Simulation summary

crystal & symmetry & case & method & result & observed \\
\hline
IrSe2 & P42/mnm & - & SCAN & V/N 20 Å³ per atom & IrSe2 (Pnma): volume 19.35 Å³/atom (diffraction) \\
Ti2MnFe & Pm-3m & - & DFT (LDA) & density of states within about 0.4 eV of the Fermi energy 0.811 states/eV per atom; spin polarization near E$_{F}$ -12.19 %; maximum site-projected spin moment 0.421 Bohr magnetons & - \\
Mg$_{2}$ZnAl & Amm2, No. 38 & - & DFT (LDA) & density of states within about 0.2 eV of the Fermi energy 0.369 states/eV per atom; mean Fermi velocity ⟨v$_{F}$⟩ 9.311 10⁵ m/s; total-energy difference E − E_P63/mmc -55.44 meV/atom & - \\
HgZn3Se3Te & R3m & - & PET-OMAD-S (machine-learned potential) & V/N 25 Å³ per atom & - \\
HfTi$_{2}$Zn$_{2}$Al$_{2}$ & Cm, No. 8 & Cm-type order, 50% pairs of dissimilar atoms & DFT-PBEsol & V/N 16 Å³ per atom & - \\
MgMnSi & P4/nmm, No. 129 & +1.2% [001] uniaxial strain & rVV10 & strain-induced change in total energy 0.951 meV/atom; uniaxial stress (tension positive) 1.641 GPa & - \\
YTiZrIr2 & I-4m2 & - & HSE03 & V/N 21 Å³ per atom & - \\
Hg$_{3}$ZnSe$_{3}$Te & Pmm2, No. 25 & - & DFT-PBEsol & V/N 29 Å³ per atom & - \\